rhombohedral Cs$_4$Al$_3$Cl$_{13}$ (R3, #146) was studied in hybrid DFT (HSE06), where its theoretical band gap equals 6.1 eV. orthorhombic Pb$_2$SnS$_4$ (Pbam, #55) was studied in DFT (r2SCAN), where its negative of the reaction energy for O$_2$ uptake equals 4.11 eV per molecule and its gravimetric O$_2$ uptake in the first step equals 9.7 %. CuAu-ordered Ga$_2$SbAs (P-4m2, #115) was studied in hybrid DFT (HSE06), where its theoretical minimum vertical gap between the valence and conduction bands equals 0.66 eV. In experiments on GaAs0.5Sb0.5 (alloy, F-43m), the band gap is 0.81 eV. RbGdF4 (P4/mmm) was studied in DFT (r2SCAN), where its density ρ equals 5.27 g cm⁻³, its ΔE vs. competing phases equals 28 meV atom⁻¹ and its cohesive energy equals 5.30 eV/atom. spinel ZnCr$_2$S$_4$ (Fd-3m, #227) was studied in r2SCAN+rVV10, where its mean atomic volume equals 18 Å3/atom. In the lab, ZnCr2S4 (Fd-3m) shows a volume of 17.72 Å³/atom (diffraction). hexagonal Ta$_2$SeS$_3$ (P-6m2, #187) was studied in r2SCAN+rVV10, where its density ρ equals 7.36 g cm⁻³, its ΔE vs. competing phases equals 8 meV atom⁻¹, its cohesive energy equals 5.90 eV/atom and its density of states at the Fermi energy equals 0.57 per eV per atom. CaSi(OH)6 (R3) (compare: mixture) was studied in LDA against the same mixture, where its LDA energy relative to the mixture of competing phases equals 69 meV atom⁻¹. Na3VO4 (P-43n) was studied in DFT (PBE), where its density ρ equals 2.64 g cm⁻³, its ΔE vs. competing phases equals 59 meV atom⁻¹ and its cohesive energy equals 4.76 eV/atom. As measured, Na3VO4 (cubic) has a density of 2.722 g/cm³. Within DFT (PBE), hexagonal ScAuSi (P-6m2, #187) is found to have a net magnetization of 0.0 μB per atom. Within DFT (r2SCAN), monoclinic TlSr$_2$VO$_6$ (P2$_1$/c, #14) is found to have a density ρ of 6.67 g cm⁻³, a ΔE vs. competing phases of 151 meV atom⁻¹ and a cohesive energy of 5.14 eV/atom. Within DFT (r2SCAN), tetragonal Rb$_3$AlF$_6$ (I4/m, #87) is found to have a mean atomic volume of 17 Å3/atom. monoclinic Sr$_2$TiIrO$_6$ (C2/m, #12) was studied in DFT (r2SCAN), where its mean atomic volume equals 12 Å3/atom. Within DFT (r2SCAN), tetragonal ZnIn$_2$SnN$_4$ (P-42m, #111) is found to have a ΔE$_f$ of -0.1 eV/atom. Within hybrid DFT (HSE06), CoCl (Fm-3m) is found to have a theoretical band gap of 2.5 eV. orthorhombic CsCu$_2$I$_3$ (Cmcm, #63) was studied in r2SCAN+rVV10, where its net magnetization equals 0.0 μB per atom. Within DFT (r2SCAN), cubic Ba$_4$Fe$_3$TiO$_{12}$ (Im-3, #204) is found to have a ΔE$_f$ of -2.5 eV/atom.